Computed values

According to HSE06@PBE, Al1 In2 P3 (space group Imm2) has a calculated VBM–CBM gap of 2.1 eV.
According to GGA-PBE, O6 Sr2 Ti1 Zr1 (space group P4/mmm) has a calculated VBM–CBM gap of 2.4 eV.
According to revPBE, a (100)-oriented surface of stishovite (silicon dioxide) (14.7 Å film) has a calculated VBM–CBM gap of 4.7 eV. In experiments on bulk SiO2 (P42/mnm), the optical gap is 8.75 eV (single crystal, 290 K, optical absorption threshold).
According to PBE+D3(BJ), Bi4O4Cl3Br (space group Amm2) has a calculated VBM–CBM gap of 2.4 eV.